Calculated properties

Calculations on ordered W0.5Mo0.5S1.5Te0.5 [#44] (biaxially strained by -0.75% in the (010) plane) with PBE+D3(BJ) yield a mean atomic volume of 19.0 Å³ per atom.
With GGA-PBEsol, we obtain for TiSiO4 (titanium orthosilicate) [#65] a mean atomic volume of 9.1 Å³ per atom.
With PBE+D3(BJ), we obtain for ordered W0.5Mo0.5S1.5Se0.5 [#8] (biaxially strained by +1.5% in the (100) plane) a mean atomic volume of 18.3 Å³ per atom.
Calculations on ordered PbS0.5Se0.5 [#115] with GGA-PBEsol yield a mean atomic volume of 36.9 Å³ per atom.
With GGA-PBEsol, we obtain for Co1 Cu1 Si4 [#166] (pressure: 8 GPa) a mean atomic volume of 12.8 Å³ per atom.
With GGA-PBE, we obtain for Al5 Cu2 Ni3 [#123] (uniaxially strained by -1.5% along [110]) a mean atomic volume of 12.5 Å³ per atom.
With revPBE, we obtain for CuAu-ordered InGaP2 [P-4m2] a mean atomic volume of 24.4 Å³ per atom.
Calculations on AlSb [P4/mmm] with DFT-LDA yield a mean atomic volume of 21.6 Å³ per atom. As measured, AlSb (F-43m) has a volume of 28.86 Å³/atom (diffraction).
Calculations on Ag2 Nb3 S6 Te1 [#38] with WC yield a mean atomic volume of 19.0 Å³ per atom.
With PBE+D3(BJ), we obtain for ordered SnMoS3.5Se0.5 [#156] a mean atomic volume of 19.8 Å³ per atom.
With PBE+D3(BJ), we obtain for ZrVS2Se2 [Pm] (+1% uniaxial strain along [001]) a mean atomic volume of 20.2 Å³ per atom.
Calculations on C2 Ge2 Si3 Ta1 [#156] (pressure: 12 GPa) with GFN1-xTB (tight binding) yield a mean atomic volume of 13.4 Å³ per atom.
With GGA-PBE, we obtain for Ni1 Ru3 [#36] (uniaxially strained by -2% along [001]) a mean atomic volume of 13.0 Å³ per atom.
With GGA-PBE, we obtain for B2 Co1 Ni1 [#119] a mean atomic volume of 8.0 Å³ per atom.
Calculations on Ge2 Si6 Ta1 Ti2 Zr1 [#5] with GGA-PBEsol yield a mean atomic volume of 14.9 Å³ per atom.
Calculations on ordered Si0.125Ge0.875 [#25] with MACE-MPA-0 (machine-learned potential) yield a mean atomic volume of 23.1 Å³ per atom.